formula, symmetry, system, functional, calculated Eg [eV], experimental value
rock-salt ScN, Fm-3m, -3% biaxial strain in the (110) plane, HSE, 0.63, "unstrained ScN (rock salt, Fm-3m): band gap 1.2 eV (ARPES)"
CuP, Cmcm, -, HSE, 0.00, -